- indium(II) telluride (space group P63/mmc, no. 194), in the unit cell of InSe: PBE+D3(BJ) lowest ω_opt(Γ) (< 0 if imaginary) 20.11 cm^-1
- Si4CGe3 (space group Pm), +3.6% uniaxial strain along [001]: rSCAN theoretical bandgap 0.00 eV
- BeCu2 (space group Fd-3m, no. 227): GGA-PBEsol density 6.430 g/cm³, nearest-neighbor distance averaged over all atoms 2.450 Å, lattice parameter along the a axis 6.551 Å, Be-site bond length averaged over the 16 nearest neighbours 2.746 Å
- SnTe, sheet: HSE06 theoretical smallest valence-to-conduction band gap at the same k-point 0.844 eV
- rock-salt TiN (space group Fm-3m), +1.5% biaxial strain in the (110) plane: GFN1-xTB (tight binding) (remark: without LO-TO splitting) maximum zone-center phonon frequency (no LO-TO splitting) 279 cm^-1
- Ba2TiNbO6 (space group P4/mmm, no. 123), external pressure of 7.5 GPa: AM05 cell volume per atom 12.7 Å3/atom
- HfSiO4 (space group I-4m2): GGA-PBEsol cell volume per atom 11.3 Å3/atom; vs observed: HfSiO4 (I41/amd): volume = 10.73 Å³/atom (diffraction)
- Al2SeS, freestanding sheet: HSE06@PBE (remark: doubtful) CBM depth below vacuum 3.73 eV
- Li4SrTe2Br2 (space group P4/mmm): SevenNet-0+D3(BJ) (machine-learned potential) formation energy from the elements -1.36 eV/atom
- CdZnO2 (space group Cm), started as Cm (form 2): r²SCAN minimum nearest-neighbour distance for Cd 2.170 Å
- Sr2LaRuO6 (space group R-3), +1.5% biaxial strain in the (11-20) plane: PBE0@PBE net magnetic moment μ 0.30 μ_B/atom
- Co3TlN (space group Pm-3m, no. 221): GGA-PBE density 11.19 g/cm³, nearest-neighbor distance averaged over all atoms 2.104 Å, lattice parameter along the a axis 3.886 Å, Co-site bond length averaged over the 2 nearest neighbours 1.943 Å
- CoPdNi2 (space group R3m, no. 160): r²SCAN net magnetic moment μ 0.91 μ_B/atom
- Cd2STe (space group P3m1, no. 156): r²SCAN (remark: without LO-TO splitting) maximum zone-center phonon frequency (no LO-TO splitting) 255 cm^-1
- InAlAsSb (space group R3m, no. 160): PBE+D3 formation energy from the elements -0.18 eV/atom
- GeSi2O6 (space group C2), +2% biaxial strain in the (001) plane: GGA-PBEsol E(ε) − E(0) 1.670 meV atom⁻¹, mean in-plane normal stress in the tension-positive convention 1.356 GPa